LaYV2O6 in Pmn21, #31 | GGA-PBE | net spin moment 0.4 Bohr magnetons per atom
Cr2O3 in R-3c | HSE | calculated direct band gap 4.623 eV | highest spin magnetic moment among all atomic sites 2.837 μB; vs observed: ordered moment 2.8 μB (corundum, for Cr, neutron diffraction); Cr2O3 (corundum, R-3c): smallest direct gap 3.2 eV (film, 300 K, UV-Vis-IR absorption)
In4C2Sn in R3m, +1.5% biaxial strain in the (0001) plane | rev-vdW-DF2 | V/N 22 Å³/atom
half-Heusler TiNiSn | GGA-PBEsol | lowest zone-centre optic mode frequency (negative when imaginary) 225.9 cm⁻¹
ZrW2TiSi4 in Pmm2 | r²SCAN | a 3.216 angstrom | b 7.789 angstrom | cell length c 4.982 angstrom | mass per unit volume 8.238 g/cm^3 | avg. NN distance rNN 2.577 angstrom | smallest first-neighbour distance of silicon 2.545 angstrom
Ge2SSe in R-3m, #166 | revPBE | calculated bandgap 0.0 eV; vs observed: Ge2SSe (alloy, Pnma): band gap 1.28 eV (optical absorption)
Ge2MoCrTe6, nanosheet, in-plane uniaxial ε = +2%, ⊥ shortest lattice translation, other dimensions kept constant | PW91 | highest spin magnetic moment among all atomic sites 3.354 μB | strain energy Es 2.848 meV atom⁻¹ | uniaxial stress (tension positive) 1.052 N/m
Sn3Ge4Te7 in C2/m | GGA-PBE | V/N 30 Å³/atom
Pb2SnO3 in P21/m, #11, under uniaxial strain of -3.6% in the [100] direction, other dimensions fixed | HSE06@PBE | calculated bandgap 0.8 eV
Al4TeSe2S in P3m1, #156 | PBE0 | calculated direct band gap 2.783 eV
CdHg2Te3 in Imm2, #44, (001) in-plane biaxial strain of +1.2% | MACE-MPA-0 (machine-learned potential) | strain energy Es 1.196 meV atom⁻¹ | mean in-plane normal stress in the tension-positive convention 0.434 GPa
L21 MnCo2Ge | AM05 | net spin moment 1.2 Bohr magnetons per atom; vs observed: net moment 1.25 μB/atom (at 5 K, by SQUID magnetometry, on a polycrystal)
MgCdS2 in R-3m, #166 | LDA | V/N 18 Å³/atom
Ge3Si3N8 in Cc, #9, P = 10 GPa | r²SCAN | maximum distance from Si to its first-shell neighbors 1.741 angstrom | volumetric strain -4.332 %
NiAl7 in I4/mmm, +3.6% biaxial strain in the (001) plane | GGA-PBEsol | lowest zone-centre optic mode frequency (negative when imaginary) 36.13 cm⁻¹
Al3As2Sb in I-4m2, #119 | AM05 | V/N 25 Å³/atom
alpha-cristobalite SiO2 in P41212, at 8 GPa | GGA-PBEsol | static dielectric constant 5; vs observed: SiO2 (cristobalite, P41212) at ambient pressure: static permittivity 3.81 (ceramic, microwave frequency)
InSbSe2Te, nanosheet | GGA-PBEsol (remark: without LO-TO splitting) | highest-frequency Γ mode without LO–TO splitting 194 cm⁻¹
half-Heusler HfPtGe in F-43m, #216 | GGA-PBE (remark: doubtful) | static dielectric constant 21
Ni3Sn4 in C2/m, #12 | GGA-PBE | V/N 19 Å³/atom; vs observed: volume 17.86 Å³/atom (diffraction)
cubic BaZrO3, under uniaxial strain of +2.25% in the [001] direction | mBJ (remark: doubtful) | hole conductivity effective mass (directional harmonic mean) 1.562 m_0
In3PAs2 in Imm2, #44 | SevenNet-l3i5 (machine-learned potential) | bulk modulus 50 GPa
Mg2ZnO3 in P-3m1, -0.8% uniaxial strain along [0001] | HSE06@PBE | calculated direct band gap 5.176 eV
Ge3Si5C4 in Pm, #6, (100) in-plane biaxial strain of +0.8% | r²SCAN | near-Fermi-level density of states (DOS, window half-width ≈ 0.4 eV) 0.156 states/eV per atom | mean in-plane normal stress in the tension-positive convention 1.658 GPa